When Al2CS (P-4m2, #115) (at p = 6 GPa) is calculated with PBEsol, the volume per atom is 14.5 Å³/atom.

When I4K2Se (I4/mmm, #139) is calculated with LAK, the volume per atom is 43.3 Å³/atom.

We ran MACE-MPA-0 (machine-learned potential) on SrBi2O6 (P-31m) (at 12 GPa) and found that its volume per atom is 14.6 Å³/atom. Experiment gives SrBi2O6 (P-31m) at ambient pressure a volume of 15.77 Å³/atom (diffraction).

We ran r²SCAN on zinc-blende GeSi (under uniaxial strain of +1.2% in the [001] direction) and found that its volume per atom is 21.4 Å³/atom.

When bismuth selenoiodide (BiSeI) (Cmc21, #36) is calculated with r²SCAN+D3(BJ)-ATM, the volume per atom is 35.1 Å³/atom. In the lab, BiSeI (Pnma) shows a volume of 32.34 Å³/atom (293 K, diffraction).

When AsGa3InP3 (Amm2, #38) is calculated with HSE06, the volume per atom is 22.3 Å³/atom.

We ran PET-OMAD-S (machine-learned potential) on scheelite scandium vanadate and found that its volume per atom is 10.3 Å³/atom. As measured, ScVO4 (I41/amd) has a volume of 11.72 Å³/atom (diffraction).

We ran SCAN on CdK2Se4Si (I-42m, #121) and found that its volume per atom is 27.0 Å³/atom.

We ran r²SCAN+rVV10 on RuCoGa2 (P4/mmm) and found that its volume per atom is 12.5 Å³/atom.

When Ti2CuAg3 (P-6m2) is calculated with MS1, the volume per atom is 15.8 Å³/atom.

When TiS (P63/mmc) is calculated with mBEEF, the volume per atom is 14.7 Å³/atom. Experimentally, TiS (P63/mmc) has a volume of 15.18 Å³/atom (diffraction).

When BeCd4S5 (beryllium cadmium sulfide) (I-4, #82) (at p = 2 GPa) is calculated with PBEsol, the volume per atom is 21.4 Å³/atom.